At the r²SCAN level, 3C-AlN (at p = 4 GPa) shows an average volume per atom of 10.2 Å³ per atom. In experiments on AlN (P63mc) at ambient pressure, the volume is 10.43 Å³/atom (diffraction).
At the r²SCAN+rVV10 level, Mg2Zn2SnPbO8 (C2/m, no. 12) shows an average electron effective mass of 0.26 m₀.
At the PBEsol level, CsBr (P63/mmc, no. 194) shows an average volume per atom of 46.0 Å³ per atom.
At the HSEsol level, TaNb2Au6Ga3 (Cmmm, no. 65) shows an average volume per atom of 16.5 Å³ per atom.
At the PET-OMat-S (machine-learned potential) level, Ti2InN MAX phase shows an average volume per atom of 14.6 Å³ per atom.
According to PBEsol, Pb4Se2STe (Cm) (remark: doubtful) has an average electron effective mass of 0.11 m₀.
At the PBEsol level, MgPb2SSe2 (Cmc21, no. 36) shows a transverse elastic wave velocity in the polycrystal of 1.782 km/s and a Debye characteristic temperature from elastic data of 198.8 K.
According to PBEsol, zincblende Si0.5Ge0.5 (uniaxial [110] strain of +2.25%) has a lowest ω_opt(Γ) (< 0 if imaginary) of 397.0 cm-1.
At the HSE06 level, ordered CaBr0.5Cl3.5 (P1, no. 1) (remark: doubtful: it includes the strain energy of another functional's geometry) shows an alloy formation enthalpy from the P-1 parent compounds CaCl4 and CaBr4 of 20.76 meV/atom.
According to TASK, Ag2HSeI (P21/m, no. 11) has an average electron effective mass of 0.30 m₀.
According to PBEsol+D3, F (Fmmm) (at 1 GPa) has an average volume per atom of 13.4 Å³ per atom.
According to HSE06, Ta3Ga (Pm-3n, no. 223) has a formation energy of -0.14 eV/atom.
According to sX-LDA, TaZr3 (Pmm2, no. 25) has a mean density of states in a window of roughly ±0.2 eV centred on EF of 0.964 states/eV per atom and an avg. Fermi velocity vF of 4.051 10⁵ m/s.
At the HSE06 level, ordered RbCl0.25Br0.75 (Pm-3m, no. 221) (remark: without LO-TO splitting) shows an ω_max(Γ) of 92 cm-1.
According to HSE06, ordered In0.8Ga0.2P0.4Sb0.6 (R3m, no. 160) ((0001) biaxial strain, ε = -2%) has an E_strain of 8.862 meV/atom and a mean in-plane stress σ∥ (positive = tensile) of -2.439 GPa.
According to HSE06, HfMo2C2N (P3m1) has a calculated bandgap energy of 0.00 eV.
According to r²SCAN, K2HSI (P21/m) (remark: without LO-TO splitting) has an ω_max(Γ) of 2649 cm-1.
At the HSE06 level, Ge2Si (P3m1) (-0.75% biaxial strain in the (0001) plane) shows a calculated bandgap energy of 1.04 eV.
At the PBEsol level, CsNbS3 (Amm2, no. 38) shows a transverse elastic wave velocity in the polycrystal of 1.502 km/s and a Debye characteristic temperature from elastic data of 164.9 K.
At the r²SCAN level, Sr3V2O8 (R-3m) (-1.5% biaxial strain in the (10-10) plane) shows a cell length a of 5.652 angstrom, a c of 19.82 angstrom, a mass density of 4.547 g/cc, a mean NN distance of 1.873 angstrom, a minimum distance from V to its nearest neighbors of 1.686 angstrom and a longest V bond length in the first coordination shell of 1.718 angstrom. When unstrained Sr3V2O8 (R-3m) is measured, a = 5.619, c = 20.105 Å (powder, 295 K, combined X-ray and neutron Rietveld refinement).
According to SevenNet-l3i5 (machine-learned potential), AgZrPd2 (P4/mmm) has a formation energy of -0.50 eV/atom.
According to r²SCAN+rVV10, ZrCo2In (Immm, no. 71) has a mean density of states in a window of roughly ±0.4 eV centred on EF of 0.719 states/eV per atom, a spin polarization near EF of -8.69 % and a largest on-site spin moment of 0.900 Bohr magnetons.
At the HSE06 level, Ru2Si (I4/mmm, no. 139) (with the lattice vectors of Pt2Si) shows a lowest ω_opt(Γ) (< 0 if imaginary) of 113.6 cm-1.
At the r²SCAN level, Sn2Te5 (C2/m, no. 12) shows an average volume per atom of 36.8 Å³ per atom.
At the HISS level, ordered Hg0.5Zn0.5Te (I-42d, no. 122) (remark: without LO-TO splitting) shows an ω_max(Γ) of 182 cm-1.
According to r²SCAN+rVV10, Hf2ZrS3Te3 (P3m1, no. 156) has a formation energy of -1.41 eV/atom.
At the r²SCAN level, Ga3NP2 (I-4m2, no. 119) (uniaxial [001] strain of -2%) shows an average transverse strain of 0.636 %.
According to PET-OMAD-S (machine-learned potential), WMoCuPt (Pmmm, no. 47) has an average volume per atom of 14.3 Å³ per atom.
According to BLYP, BeCd4Se3Te2 (Imm2, no. 44) has a calculated lowest direct bandgap of 0.546 eV.
At the MS-PBEl level, MgO2 (Pa-3, no. 205) ((001) biaxial strain, ε = -0.5%) shows a calculated bandgap energy of 4.48 eV. Measurements on MgO2 (Pa-3) find an optical gap of 4.41 eV (nanostructure, UV-Vis absorption).
At the HSE06 level, Co2B (I4/mcm, no. 140) (biaxially strained by +1.6% in the (001) plane, cell otherwise fixed) shows a mean density of states in a window of roughly ±0.2 eV centred on EF of 0.254 states/eV per atom, a spin polarization near EF of -12.57 %, a largest on-site spin moment of 1.728 Bohr magnetons, an E_strain of 7.578 meV/atom and a mean in-plane stress σ∥ (positive = tensile) of 8.096 GPa. Experimentally, unstrained Co2B (I4/mcm) has an ordered moment of 0.764 μB (for Co, saturation magnetization).
At the PBEsol+DMFT level, Rh5Ni (P4/mmm, no. 123) (uniaxial [001] strain of -1%) shows a calculated bandgap energy of 0.00 eV.